DFT results

Crystal & Space group & System & Method & Remark & Highest optical phonon frequency at Γ [1/cm] & observed \\
\hline
AuCOBr & Pmn21 & constrained to the CuCOBr lattice & HSE06+D3 & without LO-TO splitting & 2202 & - \\
ordered Rb0.5K0.5Br & R-3m & - & r²SCAN & without LO-TO splitting & 126 & - \\
Rb2GaScO4 & P2/m & - & r²SCAN+D3(BJ) & without LO-TO splitting & 561 & - \\
B19 WIr & Pmma & -2.25% biaxial strain in the (010) plane & SevenNet-0 (machine-learned potential) & without LO-TO splitting & 170 & - \\
zinc-blende Si0.5Ge0.5 & - & - & DFT-LDA & without LO-TO splitting & 411 & Si0.5Ge0.5 (diamond-type random alloy, Fd-3m): highest zone-centre phonon 490 cm⁻¹ (film, 300 K, Raman scattering) \\
AlB4N4P & R3m & - & r²SCAN & without LO-TO splitting & 1155 & - \\
CoSi & Immm & shear strain of +3.38% between the [010] and [001] directions & GFN1-xTB (tight binding) & without LO-TO splitting & 489 & unstrained CoSi (B20 cubic, P213): highest zone-centre phonon 423.4 cm⁻¹ (single crystal, 40 K, inelastic neutron scattering) \\
AgIn2AsS2 & I-4m2 & at 2 GPa & SOGGA11 & without LO-TO splitting & 284 & - \\
NiGe & P63/mmc & constrained to the NiSn lattice & GGA-PBEsol & without LO-TO splitting & 232 & - \\
Pb5ZnS5Te & Cm & - & GGA-PBEsol & without LO-TO splitting & 311 & - \\
Y3As2Bi & P-3m1 & -1.6% biaxial strain in the (0001) plane & PET-OMat-S (machine-learned potential) & without LO-TO splitting & 193 & - \\
MoAs2 & C2/m & - & GGA-PBEsol & without LO-TO splitting & 308 & - \\
Ga2SiTe & I-42d & - & GGA-PBEsol & without LO-TO splitting & 401 & - \\
Al4P2AsSb & P-4m2 & - & GFN1-xTB (tight binding) & without LO-TO splitting & 423 & - \\
K2BaO2 & P-3m1 & - & r²SCAN & without LO-TO splitting & 345 & - \\
HfPtS4 & P-3m1 & +2% (0001) biaxial strain & r²SCAN+D3(BJ) & without LO-TO splitting & 333 & - \\
AuCd2AlSe4 & I-42m & constrained to the AgCd2AlSe4 lattice & HSE & without LO-TO splitting & 341 & - \\
Ca4ZnO5 & I4 & +5.4% shear strain between [001] and [110] & HISS & without LO-TO splitting & 472 & - \\
Cs2H2FBr3 & Fmm2 & constrained to the Cs2H2FCl3 lattice & GGA-PBEsol & without LO-TO splitting & 2755 & - \\
LiVTe2 & P63/mmc & +2% (0001) biaxial strain & GGA-PBEsol & without LO-TO splitting & 332 & - \\
GaAlB2P4 & Amm2 & on the lattice of GaAlB2As4 & SevenNet-l3i5 (machine-learned potential) & without LO-TO splitting & 552 & - \\
KIn2F7 & Cmmm & - & r²SCAN & without LO-TO splitting & 546 & - \\
ScSn3C3N & Pm & - & GGA-PBEsol & without LO-TO splitting & 644 & - \\
Ta3Ru & Pm-3n & - & GGA-PBEsol & without LO-TO splitting & 267 & - \\